Calculated properties

PBEsol predicts that cubic perovskite SrCoO3 (-2% equibiaxial strain in (001)) has a calculated energy gap of 0.00 eV.
LDA predicts that a sheet of Ti2Te3S has a work function Φ of 5.26 eV.
PBE predicts that GaAl2PAs2 (space group Cm) (-1.5% equibiaxial strain in (001)) has a volume of 22.2 A^3/atom.
HSE06@PBE gives Zn4SbB3O10 (space group Cm) a calculated minimum vertical band gap of 4.245 eV.
GW (G0W0 from PBEsol) gives CdSn3O4 (space group Cm) a calculated energy gap of 1.23 eV.
LDA predicts that ZnSnN2 (space group F-43m) (remark: doubtful: it includes the strain energy of another functional's geometry) has a formation energy per atom of -0.09 eV per atom.
PBE+U gives Gd8CoHg3 (space group P63mc) a magnetization M of 4.92 μB per atom.
PBE predicts that Mn2NF (space group R-3m) (remark: not the ground state) has a unit-cell edge length a of 3.095 Å, a unit-cell parameter c of 15.42 Å, a D_calc of 5.567 g cm⁻³ and an average nearest-neighbour interatomic distance of 2.111 Å.
LDA+U gives Pb2ZrTiO6 (space group Pmm2) (+0.5% equibiaxial strain in (001)) (remark: doubtful) a direction-averaged hole mass mh (harmonic mean) of 0.550 m_e.
PBE gives Mn6AlSi (space group Pm-3) an electronic density of states near the Fermi level (within about 0.2 eV) of 1.398 states/eV per atom, a spin polarization P close to the Fermi level of 33.30 % and a largest on-site spin moment of 0.503 Bohr magnetons.
PET-OMAD-S (machine-learned potential) predicts that NiSi2 (space group Fm-3m) (-1.6% biaxial strain in the (110) plane) has a volume of 12.9 A^3/atom. In the lab, unstrained NiSi2 (Fm-3m) shows a volume of 13.17 Å³/atom (diffraction).
PBEsol predicts that K2HF (space group P4/mmm) (+3% equibiaxial strain in (110)) has a direction-averaged hole mass mh (harmonic mean) of 1.253 m_e, a strain-induced change in total energy of 5.316 meV per atom and a ⟨σ∥⟩ (tension positive) of 1.319 GPa.
WC predicts that Ta2NbSi6 (space group C222) has a D(EF) of 0.360 states/eV per atom.
PBEsol predicts that Pt6ZnIn (space group P4/mmm) has an electronic density of states near the Fermi level (within about 0.2 eV) of 0.862 states/eV per atom.
PBEsol gives a 2D sheet of TiPtSe4 (in the unit cell of SnPtSe4) an ionization potential (IP) of 5.65 eV.
PBEsol predicts that a 2D sheet of NbW2S6 (biaxial in-plane strain ε = -1%) has an average nearest-neighbour interatomic distance of 2.399 Å, a thickness excluding van der Waals radii of 3.154 Å, a minimum distance from W to its nearest neighbors of 2.391 Å and a largest W–ligand distance in the first coordination shell of 2.401 Å.